LAK run on ordered CdS0.2Se0.4Te0.4 (No. 160) (remark: doubtful: it includes the strain energy of another functional's geometry) finished: formation energy = -0.5 eV per atom
PBEsol run on MgPt2In (No. 139), under biaxial strain of +3% in the (001) plane (remark: without LO-TO splitting) finished: highest zone-center phonon = 274 cm⁻¹
HSE06+D3(BJ) run on ordered Hf0.5Zr0.5S1.5Te0.5 (No. 156), under biaxial strain of +0.75% in the (0001) plane finished: computed band gap = 0.0 eV
LDA run on SnSb2Te4 (No. 166), under biaxial strain of -2.4% in the (0001) plane finished: volume = 30 Å³ per atom; vs measured: unstrained SnSb2Te4 (R-3m): volume 31.94 Å³/atom (diffraction)
HSEsol+SOC run on TaV3CN (Imm2) finished: density of states within about 0.2 eV of the Fermi level = 0.502 states/eV per atom
PBEsol run on KCuO (No. 139) (remark: without LO-TO splitting) finished: highest zone-center phonon = 609 cm⁻¹
HSEsol run on AlLa2Y (No. 123), in the unit cell of MgLa2Y finished: density of states within about 0.2 eV of the Fermi level = 1.290 states/eV per atom, mean Fermi velocity = 3.150 10⁵ m/s
r²SCAN+D3(BJ)-ATM run on Pt3O8 (No. 148) finished: formation energy = -0.3 eV per atom